Simulation summary

orthorhombic CaRhIn in Pnma / PBE / ρ_calc 6.39 g cm⁻³ / energy relative to competing phases -44 meV/atom / E_coh per atom 3.85 eV atom⁻¹ / density of states at the Fermi level 0.53 per eV per atom
monoclinic bismuth(III) oxide in C2 / PBE / mean atomic volume 15.9 Å^3/atom [observed: Bi2O3 (P-421c): volume 16.91 Å³/atom (diffraction)]
rhombohedral yttrium oxyiodide in R-3m / HSE06+D3 / mean atomic volume 22.3 Å^3/atom
trigonal cadmium(II) hydroxide in P-3m1 / r2SCAN+D4 / ρ_calc 4.97 g cm⁻³ / energy relative to competing phases -25 meV/atom [observed: density 4.79 g/cm³ (hexagonal)]
Th3Ir2AgGa3 in P-62m / r2SCAN / total magnetic moment per atom 0.00 μ_B/atom
rhombohedral potassium cyanide in R3m / r2SCAN / total magnetic moment per atom 0.00 μ_B/atom
monoclinic Ba2Cu2ThS5 in C2/m / r2SCAN, from the elastic constants / polycrystalline P-wave velocity VP 4.11 km/s / vt (polycrystal) 2.34 km/s / Debye characteristic temperature from elastic data 266 K
wurtzite CdSe in P63mc / GW (G₀W₀@r2SCAN) / theoretical band gap 1.82 eV [observed: band gap 1.74 eV (300 K)]
triclinic (SOF2)(CSF4) in P1 / HSE06 / theoretical minimum direct energy gap 4.66 eV
Ca2NI in P63/mmc / HSE06, on the structure from r2SCAN / optical dielectric constant ε∞ calculated with HSE06 4.97
hexagonal BaHg2Sn2 in P63/mmc / r2SCAN / ρ_calc 7.89 g cm⁻³ / energy relative to competing phases 73 meV/atom / E_coh per atom 2.29 eV atom⁻¹ / density of states at the Fermi level 0.37 per eV per atom
cubic rubidium auride in Fm-3m / PBE / enthalpy of formation -0.26 eV atom⁻¹